Calculated properties

| formula | space group | system | method | remark | computed E_gap [eV] | experimental value |
|---|---|---|---|---|---|---|
| Ba3Er2P4S16 | Pbcn | on the r2SCAN structure | B3LYP | 4f levels left out | 3.81 | - |
| chalcopyrite AgInSe2 | - | - | r²SCAN | - | 0.38 | band gap 1.24 eV (chalcopyrite) |
| distorted inverse spinel LiCuVO4 | - | - | DFT-LDA | - | 0.26 | optical gap 2.15 eV (single crystal, along b, ellipsometry on cooling) |
| Rb(H2SeO3)(HSeO3) | P2_12_12_1 | on the r2SCAN structure | PBE0 | - | 6.40 | optical gap 4.84 eV (single crystal, 293 K, optical absorption edge) |